- Ag3PSe4 in Pmn2_1: r2SCAN hole effective mass mh* harmonically averaged over directions 0.961 m_e
- Ge2N2O in Imm2, +2% biaxial strain in the (100) plane, other dimensions held: PBEsol+D3(BJ) hole effective mass mh* harmonically averaged over directions 1.303 m_e
- HfGe in Pnma, on the lattice of HfSi: PBEsol incompressibility 187 GPa
- AlIn3ScN5 in Imm2, (001) biaxial strain, ε = +1%: r2SCAN average volume per atom 14.3 Å³ per atom
- ZnPd2NiSc4 in R-3m: PBEsol average volume per atom 17.1 Å³ per atom
- MgSn2S2Se in I4mm: M06-2X calculated energy band gap 2.40 eV
- AgBiTe2 in P4/mmm: PBEsol average volume per atom 28.5 Å³ per atom; vs experimental value: AgBiTe2 (P-3m1): volume = 29.89 Å³/atom (diffraction)
- YOI in R-3m: rev-vdW-DF2 hole effective mass mh* harmonically averaged over directions 0.694 m_e
- HgPb4S5 in I4/mmm: r2SCAN density 7.592 g/cm³, average nearest-neighbor distance ⟨dNN⟩ 2.721 Å, a-axis length 4.221 Å, c-axis lattice parameter 29.20 Å, mean distance between the sulfur site and the 6 closest atoms 2.965 Å
- Cu2PtMn in P4/mmm, at 2.5 GPa: PBEsol DOS within ~0.2 eV of EF 0.346 states/eV per atom, average vF 5.020 10⁵ m/s, spin polarization near EF -23.94 %, largest atomic spin magnetic moment 3.781 Bohr magnetons, magneto-crystalline anisotropy energy per atom (positive values indicate an easy axis) -0.315 meV per atom, MAE density (easy axis if positive) -3.953 MJ/m³
- TiCu3Al2 in P63/mmc: HSE06 calculated energy band gap 0.00 eV
- D022 Al3V, strained +3.6% in shear between [100] and [001]: HSE06 calculated energy band gap 0.00 eV
- SnNi14Mn in P4/mmm: PBEsol average volume per atom 11.0 Å³ per atom
- KMg4PAs2 in P4/mmm, at 4 GPa: RS-DDH calculated energy band gap 1.60 eV
- Ga6InP4Sb3 in Cm: r2SCANh onset of the high-absorption region (α ≥ 10/μm) 2.350 eV, reflectivity at 589 nm 34.60 %, real part of the complex refractive index at 589 nm 3.836, extinction coefficient κ (λ = 589 nm) 0.277, real part of the complex refractive index at 193 nm 1.425, extinction coefficient κ (λ = 193 nm) 2.867
- Bi4SnS4 in C2/m: r2SCAN density 6.581 g/cm³, average nearest-neighbor distance ⟨dNN⟩ 2.755 Å, a-axis length 14.31 Å, b lattice parameter 4.175 Å, c-axis lattice parameter 10.70 Å, β (conventional cell) 121.2 °
- TaK3SeTe3 in R3m: PBE0 calculated energy band gap 2.70 eV
- Pt3MnO6 in Cmmm: r2SCAN (remark: not the ground state) formation enthalpy -0.94 eV/atom
- Pb2STe in C2/m: PBEsol polycrystalline shear modulus in the Voigt-Reuss-Hill approximation 27.27 GPa, polycrystalline Young's modulus (Hill) 69.28 GPa, structural energy difference relative to the P4/mmm form -54.17 meV per atom, νH 0.270, vL (polycrystal) 3.253 km/s, shear sound speed (polycrystalline) 1.825 km/s
- SiGe in P-6m2, -1.5% biaxial strain in the (10-10) plane: HSE06 calculated lowest direct bandgap 1.328 eV, total energy per atom referenced to zero strain 6.480 meV per atom, average in-plane stress (σxx + σyy)/2 (tensile > 0) -3.184 GPa
- Cd2Sn3O8 in C2/m: PBEsol formation enthalpy -1.55 eV/atom
- Ir2Pd3PtFe2 in Pmmm: r2SCAN net magnetization 1.17 μB/atom
- Y3Sc4Te in Cmmm: r2SCAN DOS within ~0.2 eV of EF 1.389 states/eV per atom
- CuAuS in Cmcm: BLYP calculated lowest direct bandgap 0.447 eV
- CuCoO4 in I4_1md, at 16 GPa: PBEsol ΔV/V -6.419 %
- Hf2Pt2GaBi in Pmm2: PBEsol energy relative to the ordered I-42d structure 28.40 meV per atom
- NpH3 in P-3m1, (0001) biaxial strain, ε = +2.4%: GAM net magnetization 0.00 μB/atom
- Bi3Cd2MnS6 in C2/m: PBEsol (remark: not the ground state) net magnetization 0.24 μB/atom
- CoAg in R-3m: optB86b-vdW+SOC DOS within ~0.2 eV of EF 1.148 states/eV per atom, largest atomic spin magnetic moment 1.718 Bohr magnetons, maximum absolute m_orb over all atomic sites 0.092 Bohr magnetons
- K2PuCl6 in P-3m1: HSE06 (remark: doubtful) average electron effective mass 3.26 m_e
- In4P2BiSb in Pmm2: PBEsol average volume per atom 30.2 Å³ per atom
- monoclinic ScOF in P21/c, +1% biaxial strain in the (001) plane: r2SCAN (remark: doubtful) hole effective mass mh* harmonically averaged over directions 1.603 m_e